When Ca$_{3}$STe$_{2}$ (P6$_{3}$/mmc) is calculated with AM05, the calculated largest gap near E$_{F}$ is 1.528 eV and the calculated energy separation between the highest filled and lowest empty states is 1.528 eV. When a neutral Rb vacancy in Cs3Rb2AuBi2 (R-3m) (32-atom cell) is calculated with GGA-PBEsol, the calculated largest gap near E$_{F}$ is 0.494 eV and the calculated energy separation between the highest filled and lowest empty states is 0.000 eV. We ran HSE on the point defect As$_{\mathrm{S}}$ (next to 1 Sn and 2 Ti) in a sheet of SnTi$_{2}$Hf$_{2}$S$_{10}$ (1-in-30 replacement) and found that its calculated largest gap near E$_{F}$ is 0.710 eV and its calculated energy separation between the highest filled and lowest empty states is 0.000 eV. When barium zinc diphosphate (P-1) is calculated with HISS, the calculated largest gap near E$_{F}$ is 7.623 eV and the calculated energy separation between the highest filled and lowest empty states is 7.623 eV. When F substituting for O in NaBa3BiO6 (R-3c) (1 in 24) is calculated with HISS (remark: doubtful), the calculated largest gap near E$_{F}$ is 1.725 eV. When the point defect Cl$_{\mathrm{S}}$ in CdMgSSe (Pmc2$_{1}$) (1-in-8 replacement) is calculated with r2SCAN+D3(BJ), the calculated largest gap near E$_{F}$ is 2.284 eV and the calculated energy separation between the highest filled and lowest empty states is 0.000 eV. When SnCaP$_{2}$O$_{8}$ (C2/m) is calculated with HISS, the calculated largest gap near E$_{F}$ is 6.621 eV and the calculated energy separation between the highest filled and lowest empty states is 6.621 eV. We ran HSE on SnGe$_{5}$Si$_{8}$ (Cm) and found that its calculated largest gap near E$_{F}$ is 0.762 eV and its calculated energy separation between the highest filled and lowest empty states is 0.762 eV. When the point defect S$_{\mathrm{O}}$ (site 2 of 3) in WLa$_{2}$O$_{6}$ (P2$_{1}$/c) (1-in-24 replacement) is calculated with HSE, the calculated largest gap near E$_{F}$ is 3.668 eV and the calculated energy separation between the highest filled and lowest empty states is 3.668 eV. When the point defect In$_{\mathrm{Ga}}$ in Al$_{3}$GaP$_{2}$Sb$_{2}$ (Amm2) (1-in-4 replacement) is calculated with SCAN0, the calculated largest gap near E$_{F}$ is 1.799 eV and the calculated energy separation between the highest filled and lowest empty states is 1.799 eV. We ran r²SCAN on Zn substituting for Al (site 5 of 6) in Al6P5Sb (P3m1) (5.56% Zn) and found that its calculated largest gap near E$_{F}$ is 0.576 eV and its calculated energy separation between the highest filled and lowest empty states is 0.000 eV. We ran r²SCAN on a neutral N vacancy (next to 3 Ge and 1 Si) in HfGe3Si2N8 (R3m) (28-atom cell) and found that its calculated largest gap near E$_{F}$ is 0.690 eV and its calculated energy separation between the highest filled and lowest empty states is 0.000 eV. We ran HSE12s on the point defect Bi$_{\mathrm{As}}$ (next to 3 Ga and 1 In) in GaInAs$_{2}$ (Pmm2) (1-in-12 replacement) and found that its calculated largest gap near E$_{F}$ is 0.486 eV and its calculated energy separation between the highest filled and lowest empty states is 0.486 eV. As measured, undoped Ga0.5In0.5As (alloy, F-43m) has a band gap of 0.81 eV. When Pb7SnSe3Te5 (P1) is calculated with rSCAN, the calculated largest gap near E$_{F}$ is 0.453 eV and the calculated energy separation between the highest filled and lowest empty states is 0.453 eV. We ran DD-PBE0 on the point defect Ga$_{\mathrm{In}}$ (site 1 of 2) in Al$_{2}$In$_{3}$P$_{5}$ (C2) (x_Ga = 11.1%) and found that its calculated largest gap near E$_{F}$ is 2.213 eV and its calculated energy separation between the highest filled and lowest empty states is 2.213 eV. In experiments on Al2In3P5 (alloy, P63mc), the band gap is 2.23 eV (nanostructure, 300 K, photoluminescence). When the point defect V$_{\mathrm{Cl}}^{0}$ in CuH$_{3}$NCl (I2$_{1}$3) (calculated in a cell of 48 atoms) is calculated with r²SCAN, the calculated largest gap near E$_{F}$ is 0.904 eV and the calculated energy separation between the highest filled and lowest empty states is 0.658 eV. We ran r²SCAN on the point defect Se$_{\mathrm{i}}^{0}$ in Mg$_{5}$CaSe$_{6}$ (C2/m) (calculated in a cell of 36 atoms) and found that its calculated largest gap near E$_{F}$ is 2.676 eV and its calculated energy separation between the highest filled and lowest empty states is 2.676 eV. When C$_{2}$BiO$_{3}$ (C2/m) is calculated with DSH, the calculated largest gap near E$_{F}$ is 4.461 eV and the calculated energy separation between the highest filled and lowest empty states is 4.461 eV. When Ga$_{2}$In$_{2}$P$_{3}$As (P1) is calculated with r²SCAN, the calculated largest gap near E$_{F}$ is 0.817 eV and the calculated energy separation between the highest filled and lowest empty states is 0.817 eV. When Cr substituting for Cu in RaCuB2O5 (C2) (1 in 6) is calculated with HSE (remark: doubtful), the calculated largest gap near E$_{F}$ is 2.480 eV. We ran r2SCAN+rVV10 on the point defect Au$_{\mathrm{Si}}$ in zinc orthosilicate-V (1-in-4 replacement) and found that its calculated largest gap near E$_{F}$ is 1.717 eV and its calculated energy separation between the highest filled and lowest empty states is 0.195 eV. In the lab, undoped Zn2SiO4 (willemite, R-3) shows a band gap of 5.4 eV. When the point defect Pb$_{\mathrm{Zr}}$ in Ruddlesden-Popper ZrBa$_{2}$O$_{4}$ (1-in-5 replacement) is calculated with HSE, the calculated largest gap near E$_{F}$ is 4.533 eV and the calculated energy separation between the highest filled and lowest empty states is 4.533 eV. We ran GW (G0W0@r2SCAN) on the point defect S$_{\mathrm{O}}$ (next to 2 Cd and 2 Zn) in Zn$_{4}$CdO$_{5}$ (Imm2) (1-in-15 replacement) and found that its calculated largest gap near E$_{F}$ is 1.431 eV and its calculated energy separation between the highest filled and lowest empty states is 1.431 eV. We ran HSE on the point defect V$_{\mathrm{Cs}}^{0}$ in NiPt$_{2}$Cs$_{2}$Se$_{4}$ (Fmmm) (calculated in a cell of 36 atoms) and found that its calculated largest gap near E$_{F}$ is 1.857 eV and its calculated energy separation between the highest filled and lowest empty states is 0.000 eV. We ran r2SCAN+rVV10 on the point defect Sb$_{\mathrm{Ge}}$ in orthorhombic copper metagermanate (x_Sb = 12.5%) (remark: not the ground state) and found that its calculated largest gap near E$_{F}$ is 0.377 eV and its calculated energy separation between the highest filled and lowest empty states is 0.166 eV. Experimentally, undoped CuGeO3 (Pmma) has an optical gap of 3.5 eV (roughly, at an unstated temperature, from the absorption edge). When the point defect Y$_{\mathrm{Bi}}$ in GeBi$_{2}$Te$_{4}$ (R-3m) (x_Y = 12.5%) is calculated with r²SCAN, the calculated largest gap near E$_{F}$ is 1.066 eV and the calculated energy separation between the highest filled and lowest empty states is 1.066 eV. In experiments on undoped GeBi2Te4 (R-3m), the band gap is 0.2 eV. When Al$_{8}$PAs$_{3}$Sb$_{4}$ (R3m) is calculated with HSE, the calculated largest gap near E$_{F}$ is 1.059 eV and the calculated energy separation between the highest filled and lowest empty states is 1.059 eV. We ran HSE on the point defect V$_{\mathrm{O}}^{0}$ (site 1 of 8) in W$_{4}$Zn$_{3}$MgO$_{16}$ (P2) (calculated in a cell of 24 atoms) and found that its calculated largest gap near E$_{F}$ is 2.588 eV, its calculated energy separation between the highest filled and lowest empty states is 1.315 eV, its total spin magnetic moment of the cell is 2 μ_B and its maximum spin magnetic moment on a single atom is 0.641 μ_B. We ran LDA on the point defect Zn$_{\mathrm{Cu}}$ in AlGaCu$_{2}$S$_{4}$ (I-42m) (x_Zn = 25%) and found that its calculated largest gap near E$_{F}$ is 0.449 eV and its calculated energy separation between the highest filled and lowest empty states is 0.000 eV. When a neutral Se vacancy (site 1 of 2) in YScCu2O2Se2 (P4mm) (32-atom cell) is calculated with r2SCAN+rVV10, the calculated largest gap near E$_{F}$ is 1.190 eV and the calculated energy separation between the highest filled and lowest empty states is 1.190 eV. When Br substituting for S (site 4 of 4) in ZrSn3S8 (P-3m1) (1 in 24) is calculated with LDA (remark: doubtful), the calculated largest gap near E$_{F}$ is 0.465 eV. When O substituting for Br in rock-salt RbBr (Fm-3m) (1 in 16) is calculated with HSE (remark: doubtful: the cells may be in different spin or electronic states, so their differences needn't come from the stated change), the calculated largest gap near E$_{F}$ is 3.469 eV and the calculated energy separation between the highest filled and lowest empty states is 3.469 eV. In experiments on undoped RbBr (Fm-3m), the band gap is 7.7 eV (single crystal).